DFT results

Eu2Au2Cd (Immm, #71) by r²SCAN => volume per atom 25.9 Å³ per atom
La2I2Br (R-3m) by r2SCAN+rVV10 => volume per atom 35.7 Å³ per atom
CsTlO2 (Pbca, #61) by r²SCAN => volume per atom 22.3 Å³ per atom
Na3AgCu2O6 (Pmmm) by r2SCAN+rVV10 => volume per atom 11.7 Å³ per atom
KMnGaAs2 (I-4m2, #119) by r²SCAN => volume per atom 23.8 Å³ per atom
SrZrSe3 (R-3) by r2SCAN+rVV10 => volume per atom 28.8 Å³ per atom
NaBeCl3 (C2/m, #12) by r2SCAN0 => volume per atom 22.2 Å³ per atom
ErPd2Sn (Fm-3m) by PBE => volume per atom 19.3 Å³ per atom; vs experiment: volume 18.67 Å³/atom (diffraction)
MoReOs (Ama2, #40) by r²SCAN => volume per atom 14.8 Å³ per atom
stannite-type copper zinc silicon sulfide by r²SCAN => volume per atom 17.9 Å³ per atom; vs experiment: Cu2ZnSiS4 (Pmn21): volume 18.26 Å³/atom (296 K, diffraction)
NbMn (Pm-3m, #221) by r²SCAN => volume per atom 14.2 Å³ per atom
Ta6Ni16Be7 (Fm-3m) by r²SCAN => volume per atom 11.1 Å³ per atom